Computed values

Experiment gives Si3N4 (amorphous) a band gap of 5.0 eV (stoichiometric). When β-silicon nitride (started as P63) is calculated with PBE, the calculated band gap is 4.06 eV. We ran PET-OMAD-S+D3(BJ) (machine-learned potential) on hexagonal AlRbSiO₄ (P6₃) (+1.5% uniaxial strain along [11-20]) and found that its strain energy per atom is 0.847 meV per atom and its stress along the uniaxial loading direction (positive for tension) is 1.251 GPa. We ran PBE on hexagonal hafnium zirconium iron silicide (HfZrFe₂Si₂) (P-62m) (on the lattice of HfZrRe2Si2) and found that its density of states N(E) averaged over approximately EF ± 0.4 eV is 0.673 states/eV per atom, its spin polarization ratio near the Fermi energy is 10.55 % and its largest atomic spin magnetic moment is 1.210 μ_B. We ran BLYP on a 2D sheet of indium gallium selenide (InGaSe₂) and found that its calculated band gap is 1.00 eV. Experimentally, CuCl2 (C2/m) has a = 6.799, b = 3.294, c = 6.772 Å (monoclinic layered, 2.55 K, neutron powder diffraction, on the paper's own axes) and a density of 3.44 g/cm³. We ran rev-vdW-DF2 on tolbachite (copper(II) chloride) and found that its cell parameter a is 6.839 angstrom, its cell length b is 3.316 angstrom, its unit-cell edge length c is 6.531 angstrom, its ρ is 3.472 g/cm^3, its mean nearest-neighbour (NN) spacing is 2.286 angstrom and its β (conventional cell) is 119.8 degrees. Experimentally, BeSe (zincblende, F-43m) has a smallest direct gap of 5.5 eV (direct gap at zone centre). When tetragonal BeSe (beryllium selenide) (P4₂/mnm) is calculated with revTPSS, the calculated direct band gap is 3.552 eV. We ran WC on HgCdSeTe (Pm) (remark: doubtful: it includes the strain energy of another functional's geometry) and found that its total energy with respect to the Pmm2-ordered phase is -1.061 meV per atom. We ran SevenNet-l3i5 (machine-learned potential) on orthorhombic Ta-Co-Ir compound TaCoIr (Imma) and found that its lowest ω_opt(Γ) (< 0 if imaginary) is -48.96 cm^-1. We ran PBEsol on monoclinic magnesium gallium aluminum oxide (Mg₂GaAl₃O₈) (Cm) and found that its shortest center-to-vertex distance in the Al coordination polyhedron is 1.758 angstrom and its maximum first-shell bond length around aluminum is 2.038 angstrom. We ran PBE on rhombohedral nickel hydride (Ni₂H) (R-3m) and found that its net magnetic moment μ is 0.14 μB per atom. When trigonal ReNbSTe₃ (P3m1) is calculated with vdW-DF-cx, the formation enthalpy is -0.20 eV/atom. We ran PET-OMat-S+D3(BJ) (machine-learned potential) on CuAu-ordered Ga₂AsP (P-4m2) (-4.5% biaxial strain in the (001) plane) and found that its atomic volume is 20.4 Å³/atom.